DFT results

Task: estimate the PET-MAD-S 1.6 (machine-learned potential) result for TaNbP2 (Imm2) (+2.25% uniaxial strain parallel to [010]).
Answer: E_strain 5.808 meV atom⁻¹ and uniaxial tensile stress (negative in compression) 5.250 GPa

Q: What does DFT (PBE) give for CsGaS2-mC16 (-1.2% isotropic strain within the (001) plane)?
A: The lattice parameter along the a axis is 7.639 Å, the b-axis lattice constant is 12.24 Å, the unit cell dimension c is 6.017 Å, the crystallographic density D_x is 3.401 g/cm³, the average nearest-neighbor distance is 2.664 Å and the shortest bond length from Ga to its first coordination sphere is 2.324 Å.
Measurements on CsGaS2 (monoclinic TlGaSe2 type, layered, C2/c) find a = 10.572, b = 10.571, c = 16.085 Å (single crystal, 293 K, single-crystal XRD, on the paper's own axes).

Q: What does PET-OMAD-S (machine-learned potential) give for Al2PAs (P-4m2)?
A: The minimum optical phonon frequency ω_min at the Γ point (imaginary modes negative) is 108.3 cm^-1.

Task: estimate the DFT (PBEsol) result for SnSiO4 (C2) (+2.4% isotropic strain within the (010) plane).
Answer: reciprocal of the direction-averaged inverse hole effective mass 1.848 m0

Task: estimate the PET-OMat-S (machine-learned potential) result for ZnMg2N2 (P-3m1).
Answer: minimum optical phonon frequency ω_min at the Γ point (imaginary modes negative) 81.79 cm^-1

Q: What does DFT (PBEsol) give for Sn7Si9 (R3m) (-4.5% (0001) biaxial strain, out-of-plane dimension fixed)?
A: The E_strain is 51.83 meV atom⁻¹ and the mean biaxial stress (tension positive) is -7.761 GPa.

Q: What does DFT (PBEsol) give for a sheet of SnO?
A: The minimum optical phonon frequency ω_min at the Γ point (imaginary modes negative) is 107.3 cm^-1.

Task: estimate the GFN1-xTB (tight binding) result for HfTi3O8 (C222) (+1.5% isotropic strain within the (010) plane).
Answer: volume 10.8 A^3/atom

Q: What does SevenNet-l3i5 (machine-learned potential) give for InNi3 (I4/mmm) (remark: without LO-TO splitting)?
A: The highest-frequency Γ mode without LO–TO splitting is 239 cm^-1.

Task: estimate the DFT (PBEsol) result for hcp metallic lithium (P6_3/mmc).
Answer: DOS within ~0.2 eV of E_F 0.489 states/eV per atom and mean carrier speed at the Fermi energy 7.879 10⁵ m/s

Task: estimate the PET-MAD-S 1.6 (machine-learned potential) result for Zn3InGaO6 (R3m) (+1.5% uniaxial strain parallel to [0001]).
Answer: E_strain 1.640 meV atom⁻¹ and uniaxial tensile stress (negative in compression) 2.954 GPa

Task: estimate the DFT (PBEsol) result for rutile tin(IV) oxide (P4_2/mnm) (+0.8% uniaxial strain parallel to [001]).
Answer: lattice parameter along the a axis 4.748 Å, unit cell dimension c 3.232 Å, crystallographic density D_x 6.871 g/cm³, average nearest-neighbor distance 2.058 Å, shortest bond length from O to its first coordination sphere 2.058 Å and longest O bond length in the first coordination shell 2.073 Å
In experiments on unstrained SnO2 (cassiterite, P42/mnm), the density is 6.95 g/cm³ (single crystal). In experiments on unstrained SnO2 (rutile, P42/mnm), a = 4.74, c = 3.19 Å.

Task: estimate the DFT (PBE) result for TiMo2C3 (P-6m2) (+3% biaxial strain in the (0001) plane).
Answer: volume 11.0 A^3/atom

Task: estimate the PET-OMAD-S (machine-learned potential) result for AuAgSn (R3m).
Answer: volume 19.7 A^3/atom

Q: What does SCAN give for wurtzite lithium chloride (-2.4% (0001) biaxial strain, out-of-plane dimension fixed)?
A: The E_strain is 5.851 meV atom⁻¹ and the mean biaxial stress (tension positive) is -1.641 GPa.

Task: estimate the DFT (PBEsol) result for Ge2ZrSnO6 (R3m) (under 6 GPa pressure).
Answer: minimum optical phonon frequency ω_min at the Γ point (imaginary modes negative) 16.80 cm^-1, one-third of the trace of the high-frequency dielectric tensor 5.051, n_∞ (orientational average) 2.247 and signed birefringence (n_ε − n_ω) -0.070

Task: estimate the PBE+U result for Mn9CrV2O16 (C2/m).
Answer: largest on-site spin moment 4.620 μ_B

Task: estimate the DFT (LDA) result for R8 elemental silicon (R-3).
Answer: modulus of rigidity (Hill average) 68.26 GPa, aggregate Young's modulus Y (VRH) 163.3 GPa, elastic constant C11 194.1 GPa, elastic constant C12 43.85 GPa, elastic constant C13 44.89 GPa and elastic constant C33 155.1 GPa
When Si (Fd-3m) is measured, the shear modulus is 65.97 GPa (298 K). When Si (diamond, Fd-3m) is measured, the Young's modulus is 160 GPa.

Q: What does PBE+U give for Rb5Co2FeO6 (I-42d)?
A: The magnetic moment is 0.07 μ_B/atom.

Task: estimate the optB88-vdW result for BiTaO2Se2 (Cmmm).
Answer: DOS within ~0.2 eV of E_F 0.390 states/eV per atom

Q: What does DFT (PBEsol) give for SnCu (R-3m)?
A: The formation energy per atom is 0.11 eV atom⁻¹.

Q: What does SevenNet-0 (machine-learned potential) give for an atomically thin sheet of SnSe (tin(II) selenide)?
A: The minimum optical phonon frequency ω_min at the Γ point (imaginary modes negative) is 37.94 cm^-1.

Task: estimate the DFT (PBEsol) result for Fe5Co3 (Im-3m).
Answer: DOS within ~0.2 eV of E_F 0.413 states/eV per atom, spin polarisation in the vicinity of the Fermi level -21.19 % and largest on-site spin moment 2.667 μ_B

Task: estimate the DFT (r2SCAN) result for Zn4TeSSe2 (P3m1) (-2% biaxial strain in the (0001) plane).
Answer: ε_zz (z normal to the (0001) plane) 1.093 %